Simulation summary

Within r2SCAN, β-NaFeO2-type MgSnN2 is found to have a volume of 13.9 Å³ per atom.

Within r2SCAN, N1 Zr3 [#182] is found to have an incompressibility of 142 GPa.

O10 Sb2 Se3 [#15] was studied in G0W0 from r²SCAN, where its minimum direct gap from r²SCAN-based G₀W₀ equals 6.16 eV and its r2SCAN-based G0W0 direct–fundamental gap difference equals 0.11 eV.

The (331) surface plane of Mg1 Os2 Ta1 [#225] was studied in r2SCAN, where its E_surf equals 2.85 J m-2.

Within r2SCAN, the (10-10) surface plane of V2CP MAX phase is found to have an E_surf of 1.85 J m-2.

Within r2SCAN, the (321) surface plane of Be1 Fe2 [#140] is found to have an E_vac − EF of 4.26 eV.

Within G0W0 with spin-orbit coupling, SbPO4 [P21/m] is found to have a calculated band-gap energy of 6.62 eV.

Within PBEsol, Ca1 Co1 Ni1 Si2 [#119] is found to have a mass density of 4.85 g/cm^3, a formation energy ΔEcp relative to the most competing phases of 19 meV atom⁻¹ and an electronic DOS g(EF) of 0.76 per eV per atom.

Al1 Tc1 [#123] was studied in r2SCAN, where its largest atomic magnetic moment equals 0.64 μ_B, its saturation magnetisation μ_0M_s equals 0.00 T, its magnitude of the spin polarization at the Fermi level equals 0.00 % and its min(E_non-FM) − EFM equals -16 meV per magnetic atom.

Within r2SCAN, monoclinic FeAsO4 is found to have a mass density of 4.30 g/cm^3, a formation energy ΔEcp relative to the most competing phases of -26 meV atom⁻¹ and a cohesive energy per atom of 4.61 eV atom⁻¹. When FeAsO4 (P21/c) is measured, the density is 4.32 g/cm³ (monoclinic, single crystal, specific gravity).

Nb1 Ni1 V1 [#38] was studied in r2SCAN, where its mass density equals 8.10 g/cm^3, its formation energy ΔEcp relative to the most competing phases equals 13 meV atom⁻¹, its cohesive energy per atom equals 5.43 eV atom⁻¹ and its electronic DOS g(EF) equals 0.89 per eV per atom.

Within r²SCAN+rVV10, Na2CuAs [Cmcm] is found to have a modulus of rigidity of 22 GPa and a Young modulus of 55 GPa.

Within r2SCAN, Nb3 Se4 [#176] is found to have a ΔHf of -1.03 eV atom⁻¹.

Within r2SCAN, α-quartz SiO2 [#154] is found to have a volume of 12.7 Å³ per atom. Experimentally, SiO2 (P3221) has a volume of 12.58 Å³/atom (298 K, diffraction).

Within r2SCAN, CrFe3As4 [Pm] is found to have a magnetic moment of 0.00 μB per atom.

Within vdW-DF-cx, Cl1 Nd1 Os1 [#164] is found to have a mass density of 7.84 g/cm^3, a formation energy ΔEcp relative to the most competing phases of 41 meV atom⁻¹ and an electronic DOS g(EF) of 0.45 per eV per atom.

F5 O7 V4 [#1] was studied in DFT (HSE06), where its HSE06 starting-point band gap for G0W0 equals 2.44 eV.

Co3 Ga2 Sb2 [#71] was studied in r2SCAN, where its ΔHf equals 0.10 eV atom⁻¹.

Within r2SCAN, the (110) surface plane of Ba1 Li2 S4 Si1 [#121] is found to have an E_surf of 0.52 J m-2.

Within r2SCAN, Co2 Ge1 Sc6 [#71] is found to have a mass density of 4.42 g/cm^3, a formation energy ΔEcp relative to the most competing phases of 42 meV atom⁻¹, a cohesive energy per atom of 4.53 eV atom⁻¹ and an electronic DOS g(EF) of 0.47 per eV per atom.

C1 Fe2 Pr2 Si2 [#12] was studied in r2SCAN (remark: 4f moments left out), where its magnetic moment equals 0.00 μB per atom.

Within r2SCAN, Y4Zr3O12 [P-1] is found to have a magnetic moment of 0.00 μB per atom.

Within PBEsol, Mg1 O1 Y2 [#166] is found to have a ΔHf of -1.45 eV atom⁻¹.

Within AFQMC on the volume (with the RPA's size correction), antiperovskite Rb3AuO is found to have an AFQMC bulk modulus of 19 GPa, a volume from auxiliary-field quantum Monte Carlo of 33.19 Å³ per atom and an AFQMC volume correction of -0.7 %. In experiments on it, the volume is 33.29 Å³/atom (diffraction).